- LiAg7 (Fm-3m), In substituting for Ag (next to 12 Ag), 14.3% In: PW91 (remark: doubtful) electronic DOS in a window of about ±0.4 eV centered on the Fermi energy 0.246 states/eV per atom
- C4Nb3Ta (Pm-3m, #221): LDA (remark: doubtful) electronic DOS in a window of about ±0.4 eV centered on the Fermi energy 0.337 states/eV per atom
- CrSeTe (P3m1, #156), neutral Se antisite on the Te site (SeTe), 27-atom supercell, referenced to the pure elements: LDA (remark: doubtful: it includes the strain energy of another functional's geometry) energy of formation -0.32 eV
- Al3Cu2 (P-3m1, #164), (10-11) slab, 8.8 Å slab: r2SCAN WF 4.26 eV
- BiLuSbSc (R3m, #160), (11-20) slab, 8.6 Å slab: PET-OMAD-S (machine-learned potential) surface formation energy 0.87 J/m2
- HfN6Ti3Zr2 (C2/m, #12): PBEsol formation energy from the elements -1.92 eV per atom
- wurtzite SZn, (11-20) slab, 7.6 Å slab: PBE electron affinity χ 3.43 eV; vs experiment: SZn (phase not stated): electron affinity 3.9 eV (300 K)
- InGa3Al2P6 (P1): r2SCAN calculated band gap Eg 1.88 eV
- TiNbO4, (010) film, about 10 Å thick ({110} on the underlying tetragonal axes): r2SCAN WF 4.14 eV
- CuAu-type BiNa, neutral Bi self-interstitial (Bi_i), calculated in a cell of 32 atoms: LDA electronic DOS in a window of about ±0.4 eV centered on the Fermi energy 0.380 states/eV per atom
- hexagonal CdTe, (11-20) slab, 9.2 Å slab: PBE+D3(BJ) ionization energy 5.40 eV; vs experiment: CdTe (F-43m): ionisation energy 5.78 eV
- MgO4SiZn (Imma, #74), neutral Zn monovacancy (VZn), 28-atom supercell, referenced to the pure elements: SevenNet-0 (machine-learned potential) energy of formation 4.27 eV
- MoSe8Ta2W (Pmm2, #25), neutral Ta monovacancy (VTa) (site 2 of 2), calculated in a cell of 24 atoms: PBE+D3(BJ) average displacement of first-nearest-neighbor atoms away from the defect site 0.003 angstrom, maximum host-atom displacement 0.085 angstrom
- AlIn4P4Sb (Cm, #8): MACE-MPA-0 (machine-learned potential) cell volume per atom 26.9 A^3/atom
- MnIr3Si4 (R3): r2SCAN electronic DOS in a window of about ±0.4 eV centered on the Fermi energy 0.335 states/eV per atom, spin polarization ratio near the Fermi energy -61.92 %, maximum local spin moment 2.171 μ_B
- Co2Fe3Ni (P4/mmm, #123), Pd dopant on a Ni site (PdNi), substitution level 1/4: PBE unit-cell edge length a 2.715 angstrom, unit cell dimension c 9.503 angstrom, avg. dopant–NN distance (8 neighbors) 2.598 angstrom, change in average atomic volume 1.286 %
- AgBr2K (P-3m1, #164): PBE calculated minimum direct band gap 2.366 eV
- hcp Y (P63/mmc), (10-10) surface, 9.3 Å film: PBE electronic DOS in a window of about ±0.2 eV centered on the Fermi energy 1.964 states/eV per atom
- rhombohedral perovskite Br3CsGe, Al dopant on a Ge site (AlGe), substitution level 1/7: r2SCAN (remark: doubtful: it includes the strain energy of another functional's geometry) ΔE_sub -0.56 eV
- Hf3Zr (P-6m2): PET-OMat-S (machine-learned potential) C44 45.81 GPa, νH 0.280, polycrystalline longitudinal sound velocity 3.868 km s⁻¹, shear sound speed (polycrystalline) 2.140 km s⁻¹, Debye temperature ΘD from the average sound velocity 250.9 K
- stishovite (SiO2) (P42/mnm), (100) surface, 16.9 Å film: PBE calculated minimum direct band gap 4.547 eV; vs experiment: bulk SiO2 (P42/mnm): optical gap 8.75 eV (single crystal, 290 K, optical absorption threshold)
- Re3Se4Cl (P-1), sheet, 1 layer: PET-MAD-S 1.6+D3(BJ) (machine-learned potential) cleavage energy 0.36 J/m2
- LaNiZn (P-62m), (10-10) surface, 12.3 Å film: r2SCAN+rVV10 WF 2.76 eV
- YAl2InN4 (Cmmm): revTPSS (remark: doubtful) reciprocal of the direction-averaged inverse hole effective mass 0.590 m_0
- Si3CGe2 (P3m1), neutral Si vacancy (next to 1 C), 24-atom cell: RPBE electronic DOS in a window of about ±0.4 eV centered on the Fermi energy 0.230 states/eV per atom
- PtNiSi2 (Pmn21), Pd substituting for Ni, under -3.6% of biaxial strain in the (010) plane (on the ordered crystal's own axes), 25% Pd: r2SCAN electronic DOS in a window of about ±0.4 eV centered on the Fermi energy 0.259 states/eV per atom
- GeSn (F-43m, #216), (110) slab, d_slab = 10.8 Å, hydrogen termination: HSE06 ionization energy 4.75 eV
- chalcopyrite CdGeP2 (I-42d), Tl substituting for Cd, 1 in 8: SevenNet-l3i5 (machine-learned potential) ΔE_sub 0.71 eV
- BiSb (P2_1/m, #11), (010) slab, 11.2 Å slab: HSEsol ionization energy 4.73 eV
- CHf4N4Zr (R3m, #160): SCAN (remark: doubtful: it includes the strain energy of another functional's geometry) formation energy from the elements -1.82 eV per atom
- NbSiC2 (P3m1), (11-20) surface, 8.0 Å film: PBE mean NN distance 1.914 angstrom, slab thickness between the outermost nuclei 6.667 angstrom, shortest interatomic distance 1.811 angstrom
- AlNi3 (Fm-3m, #225): PBE calculated band gap Eg 0.00 eV; vs experiment: AlNi3 (phase not stated): band gap 0 eV (metallic, no gap)